DFT results

ordered GaTe0.5S0.5, two-dimensional crystal / DFT (PBE) / a-axis length 3.898 Å / average distance from each atom to its closest neighbor 2.504 Å / thickness t measured between outermost atomic centres 4.822 Å / average bond length from S to its 3 closest atoms 2.450 Å
TaS2, two-dimensional crystal / DFT (PBEsol) / electron work function 5.96 eV
Th2Cu (space group I4/mcm) / DFT (PBEsol) / bulk modulus B 82 GPa
WCu2S2Se2 (space group Fmm2), two-dimensional crystal, thickness 1 layer / DFT (PBE) (remark: doubtful) / E_vac − E_VBM 5.19 eV
CdI2-type HfSe2, two-dimensional crystal, 4L / PBE0@PBE / computed Eg 1.78 eV [experimental value: bulk HfSe2 (P-3m1): band gap 1.1 eV]
ordered ZnIn0.5Al1.5O4 (space group P1), neutral aluminum vacancy (V_{Al}) (site 3 of 3), 28 atoms per supercell, pure elements as reference / PBE+D3(BJ) (remark: doubtful: it includes the strain energy of another functional's geometry) / defect formation energy 11.47 eV
GeTiSn2O8 (space group R3m) / MACE-MPA-0 (machine-learned potential) / average volume per atom 26.5 A^3/atom
In3ScTe4(1 0 0) (space group I-42m), 8.3 Å thick film / DFT (PBEsol) / CBM depth below vacuum 4.45 eV